DFT results

With HSE06@PBE, we obtain for GaB2P3 (space group Imm2, no. 44) a calculated energy band gap of 1.17 eV. With B1WC, we obtain for SrCaAlNbO6 (space group F-43m, no. 216) a calculated energy band gap of 4.48 eV. Calculations on CdSiP2 (space group I-42d) (at 0.5 GPa) with HSE06 yield a calculated energy band gap of 2.02 eV. In the lab, CdSiP2 (chalcopyrite, I-42d) shows a band gap of 2.21 eV (300 K, pseudodirect, undoped). With revPBE0, we obtain for InAl2N3 (space group I-4m2, no. 119) (-0.5% (001) biaxial strain) a calculated energy band gap of 3.68 eV. With PBEsol, we obtain for RbNaAuSb (space group Ama2) a calculated energy band gap of 0.77 eV. Calculations on InGa3P3As (space group R3m) with evGW@r2SCAN yield a calculated energy band gap of 1.39 eV. With HSE06, we obtain for Ca2PtO4 (space group Pbam, no. 55) a calculated energy band gap of 2.86 eV. With HSE06, we obtain for Mn2Fe3 (space group Fmmm, no. 69) (remark: doubtful: it relaxed to a cell whose proportions differ from the given one's by over 8%) a calculated energy band gap of 0.00 eV. With LDA, we obtain for LiCuAl2S4 (space group I-4, no. 82) a calculated energy band gap of 2.32 eV. Calculations on ε-FeSi (space group P213) with PBEsol (remark: doubtful: the gap is so narrow that the bands may be crossed or inverted) yield a calculated energy band gap of 0.13 eV. In the lab, it shows a band gap of 0.07 eV (cubic B20, single crystal, infrared reflectivity). Calculations on Pt2PdZn4 (space group I4/mmm, no. 139) with r2SCAN+SOC yield a calculated energy band gap of 0.00 eV. Calculations on BaPdAlIn (space group R3m) (on the lattice of BaPdZnIn) with PBEsol yield a calculated energy band gap of 0.00 eV. Calculations on Cs2NaFeCl6 double perovskite (space group Fm-3m) with HSE06 yield a calculated energy band gap of 3.11 eV. In experiments on Cs2NaFeCl6 (Fm-3m), the optical gap is 2.48 eV (at 90 K, by optical absorption, on a single crystal). Calculations on In2AlGaP3As (space group Cm) (+1% biaxial strain in the (010) plane, other dimensions held) with HSE06 yield a calculated energy band gap of 1.61 eV. Calculations on ordered Mg0.5Hg0.5Te0.5Se0.5 (space group Cm, no. 8) with r2SCAN yield a calculated energy band gap of 0.94 eV. With WC, we obtain for TaHfMo2P4 (space group Pmm2, no. 25) a calculated energy band gap of 0.00 eV. With M06-2X, we obtain for ordered Mg0.125Hg0.25Zn0.625S (space group P3m1, no. 156) a calculated energy band gap of 4.25 eV. With HISS, we obtain for Ba2SrNa (space group P4mm, no. 99) a calculated energy band gap of 0.00 eV. With HSE06, we obtain for K2NaBi (space group P63/mmc, no. 194) (-2% (0001) biaxial strain) a calculated energy band gap of 0.40 eV. With LAK, we obtain for Ag2HgSnS2TeSe (space group P1, no. 1) a calculated energy band gap of 0.28 eV. With WC, we obtain for K4NaAg3O4 (space group I-42m, no. 121) a calculated energy band gap of 0.33 eV. Calculations on Zr2Ta2AgAu (space group P4mm, no. 99) with HSE06 yield a calculated energy band gap of 0.00 eV. Calculations on CdGa4P4Se (space group R3m, no. 160) (keeping the CdAl4P4Se lattice) with HSE06 yield a calculated energy band gap of 2.11 eV. With PBEsol, we obtain for stannite Cu2ZnSnSe4 (-2% (110) biaxial strain) a calculated energy band gap of 0.00 eV. As measured, unstrained Cu2ZnSnSe4 (I-4) has a band gap of 1.0 eV (direct). Calculations on CoPd5 (space group P-62m, no. 189) with r2SCAN+rVV10 yield a calculated energy band gap of 0.00 eV. With TASK, we obtain for Hg2MgSe2Te (space group Immm, no. 71) a calculated energy band gap of 0.00 eV. Calculations on ordered Mg0.5Zn0.5Te0.25S0.75 (space group Cm, no. 8) with HSE06 yield a calculated energy band gap of 2.15 eV. With HSE06, we obtain for ordered ZnSe0.5Te0.5 (space group R3m, no. 160) a calculated energy band gap of 1.47 eV. As measured, ZnSe0.5Te0.5 (alloy, F-43m) has a band gap of 2.12 eV. With HSE06, we obtain for ScInS2 (space group R-3m, no. 166) (-1% (0001) biaxial strain) a calculated energy band gap of 0.78 eV. Calculations on Zr4GaO2S (space group P-6m2) with HSE06 yield a calculated energy band gap of 0.00 eV. With HSE06, we obtain for MnGa4 (space group Im-3m) (+2% biaxial strain in the (001) plane) a calculated energy band gap of 0.00 eV. Experimentally, unstrained MnGa4 (Im-3m) has a band gap of 0 eV (a metal, no gap). With HSE06, we obtain for In2Al5Sb4As3 (space group R3m, no. 160) (external pressure of 2 GPa) a calculated energy band gap of 1.19 eV.